Crystal & Space group & System & Functional & Remark & Result & observed \\
\hline
LiNbOsPb & F-43m & - & HSE03 & - & calculated direct band gap 1.685 eV; directionally averaged hole effective mass (harmonic mean) 0.450 m0 & - \\
BeZnS2 & R3m & +1.6% equibiaxial strain in (0001), other strain components zero & hybrid DFT (HSE06) & - & calculated direct band gap 4.391 eV & - \\
In2S2Te & I41md & - & r2SCAN0 & - & calculated direct band gap 3.549 eV & - \\
CdHfF6 & Fm-3m & - & vdW-DF3-opt1 & - & calculated direct band gap 6.004 eV & - \\
RbKBaSrCl6 & R3 & - & hybrid DFT (HSE06) & - & calculated direct band gap 6.569 eV & - \\
Ca3SiO & Imma & -2.4% uniaxial strain along [010] & r2SCAN+D4 & doubtful: the gap is so narrow that the bands may be crossed or inverted & calculated direct band gap 0.081 eV & unstrained Ca3SiO (Imma): band gap 0.87 eV (powder, diffuse reflectance) \\
Pb4SSeTe2 & R-3m & - & B3LYP+SOC & - & calculated direct band gap 0.778 eV & - \\
Mg2Sc2MoWO8 & C2/m & uniaxial strain ∥ [010]: +1.5% & LC-ωPBE & not the ground state & calculated direct band gap 7.722 eV; largest atomic spin magnetic moment 1.897 μ_B; E_strained − E_unstrained 1.827 meV atom⁻¹; tension-positive uniaxial stress 3.245 GPa & - \\
ScGa4AlSb6 & P3m1 & - & hybrid DFT (HSE06) & - & calculated direct band gap 0.976 eV & - \\
MgZnTe2 & P-4m2 & - & DFT-LDA & - & calculated direct band gap 1.742 eV & - \\
Ca2In2O5 & I-42m & - & DFT-LDA & - & calculated direct band gap 1.567 eV & - \\
CaMgSbCl & R-3m & - & DD-r2SCANH+SOC & - & calculated direct band gap 3.091 eV & - \\
Cd2Si3GeO10 & P-1 & - & DD-r2SCANH & - & calculated direct band gap 6.549 eV & - \\
GaPSSe3 & P1 & in the GaAsSSe3 lattice & DFT-LDA & - & calculated direct band gap 1.675 eV & - \\
15R-SiC & - & uniaxial strain ∥ [11-20]: -0.8% & DFT (PBEsol) & - & calculated direct band gap 3.111 eV & unstrained SiC (cubic, F-43m): smallest direct gap 6.0 eV (300 K) \\
CsNaO & P4/nmm & - & TPSS & - & calculated direct band gap 1.304 eV & - \\